crystal	symmetry	case	experiment	theory	remark	result
ordered Al<sub>0.25</sub>In<sub>0.75</sub>As	P-43m, no. 215	-	-	PET-OMAD-S (machine-learned potential)	without LO-TO splitting	highest optical phonon frequency at Γ 318 cm⁻¹
HfVC	P3m1, no. 156	at the lattice parameters of TaVC	-	r²SCAN	-	calculated band gap E<sub>g</sub> 0.00 eV
CoAg<sub>2</sub>Al<sub>5</sub>	P-3m1, no. 164	under uniaxial strain of +1.6% in the [0001] direction	-	GGA-PBE	-	avg. transverse strain ε<sub>T</sub> -0.384 %
CoPt3Si8	R-3m	-	-	PET-OMat-S (machine-learned potential)	-	B<sub>0</sub> 145 GPa
ordered Ga<sub>0.5</sub>Al<sub>0.5</sub>As<sub>0.5</sub>Sb<sub>0.5</sub>	P3m1, no. 156	at p = 0.5 GPa	-	HSE06@PBE	-	calculated minimum direct band gap 0.895 eV
NiAs-type MoN	-	-	MoN (phase not stated): formation enthalpy = -17 kcal/mol	GGA-PBEsol	-	formation enthalpy -0.35 eV per atom
HfAl	P-6m2, no. 187	-	-	r²SCAN	-	wavenumber of the lowest-lying optical phonon at the Brillouin zone centre (negative if imaginary) 159.3 cm⁻¹
LaGaO<sub>3</sub>	Imma, no. 74	uniaxial ε_[001] = +1.5%, ε<sub>⊥</sub> = 0	-	MACE-MPA-0+D3(BJ) (machine-learned potential)	-	strain energy per atom 2.754 meV atom⁻¹; applied uniaxial stress (σ > 0 for tension) 4.881 GPa
ordered Sc<sub>0.5</sub>In<sub>0.5</sub>N	R-3m, no. 166	+2.4% biaxial strain parallel to (0001)	-	GGA-PBEsol	-	wavenumber of the lowest-lying optical phonon at the Brillouin zone centre (negative if imaginary) 124.7 cm⁻¹
KSrBr<sub>3</sub>	P4/mbm, no. 127	-	-	PBE+D3+SOC	-	electron effective mass m* 0.37 m_0
β-cristobalite SiO<sub>2</sub>	I-42d, no. 122	at p = 7.5 GPa	SiO2 (P3221) at ambient pressure: volume = 13.03 Å³/atom (diffraction)	PET-OMat-S (machine-learned potential)	-	cell volume per atom 12.3 Å3/atom
Cr3Hf2ZrN6	Amm2	at 4 GPa	-	GGA-PBEsol	-	unit-cell edge length a 4.344 Å; unit-cell edge length b 4.346 Å; length of lattice vector c 12.86 Å; crystal density 9.414 g/cm^3; ⟨d<sub>NN</sub>⟩ 2.071 Å; smallest first-neighbour distance of zirconium 2.174 Å
Rb<sub>2</sub>LiRhBr<sub>6</sub>	P-3m1, no. 164	at the lattice parameters of Rb<sub>2</sub>LiRhCl<sub>6</sub>	-	HSE06@PBE	-	calculated minimum direct band gap 2.704 eV
MoNbSi<sub>2</sub>	R-3m, no. 166	-	-	r²SCAN	-	crystal density 6.279 g/cm^3; ⟨d<sub>NN</sub>⟩ 2.514 Å; unit-cell edge length a 3.614 Å; length of lattice vector c 17.19 Å; ⟨d<sub>NN</sub>⟩ (Mo site, 6-fold coordination) 2.496 Å
MgSnO2	Ama2	-	-	HSE06@PBE	-	calculated minimum direct band gap 2.225 eV
SiGe3C4	P-43m	-3% biaxial strain in the (111) plane	-	GFN1-xTB (tight binding)	-	cell volume per atom 11.5 Å3/atom